| Compound | Space group | Case | Theory | Remark | Highest zone-center phonon [cm-1] | lab value |
|---|---|---|---|---|---|---|
| ordered Ge₀.₂₅Si₀.₇₅ | Pmn2₁ | (010) in-plane biaxial strain of +3% | DFT (PBE) | without LO-TO splitting | 468 | Ge0.25Si0.75 (diamond-type random alloy, Fd-3m): highest zone-centre phonon 502 cm⁻¹ (film, 300 K, Raman scattering) |
| intermetallic TaW₃ | Ama2 | - | PET-OMat-S (machine-learned potential) | without LO-TO splitting | 246 | - |
| Heusler LuCu₂In | - | under an applied pressure of 15 GPa | PET-MAD-S 1.6 (machine-learned potential) | without LO-TO splitting | 204 | - |
| intermetallic TaCu | P6̄m2 | - | BLYP | without LO-TO splitting | 192 | - |
| AlSb (aluminum antimonide) | F4̄3m | +1.6% uniaxial deformation along [110], cell otherwise fixed | PET-MAD-S 1.6 (machine-learned potential) | without LO-TO splitting | 302 | unstrained AlSb (F-43m): highest zone-centre phonon 319 cm⁻¹ (infrared reststrahlen reflectivity) |
| SrSiSb | R3 | - | PET-OMAD-S (machine-learned potential) | without LO-TO splitting | 399 | - |
| marcasite-type FeSe₂ | - | +1.5% axial strain in the [001] direction | MACE-MPA-0 (machine-learned potential) | without LO-TO splitting | 237 | - |
| Ni₆MoSi₆ (nickel molybdenum silicide) | P6/mmm | (0001) in-plane biaxial strain of +1.2% | MACE-MPA-0 (machine-learned potential) | without LO-TO splitting | 433 | - |
| SrZrO₂Te | P4/mmm | - | DFT (PBE) | without LO-TO splitting | 331 | - |
| ordered In₀.₂₅Ga₀.₇₅Te₀.₂₅Se₀.₇₅ | P3m1 | +2% axial strain in the [112̄0] direction | PET-OMat-S+D3(BJ) (machine-learned potential) | without LO-TO splitting | 284 | - |
| SrSnBr₄ (strontium tin bromide) | P4/nmm | - | rVV10 | without LO-TO splitting | 176 | - |
| InGa₂N₃ (indium gallium nitride) | I4̄m2 | +2% axial strain in the [001] direction | GFN1-xTB (tight binding) | without LO-TO splitting | 469 | - |
| YSi₂TaO₈ | I4̄m2 | - | DFT (PBE) | without LO-TO splitting | 1024 | - |
| ordered Hf₀.₅Ti₀.₅S₂ | P3̄m1 | (0001) in-plane biaxial strain of -1% | rev-vdW-DF2 | without LO-TO splitting | 359 | - |
| ordered VMoGe₁.₅Si₂.₅ | Amm2 | - | MACE-MPA-0 (machine-learned potential) | without LO-TO splitting | 387 | - |
| intermetallic CoAl₃ | Pm3̄m | - | DFT (PBEsol) | without LO-TO splitting | 408 | - |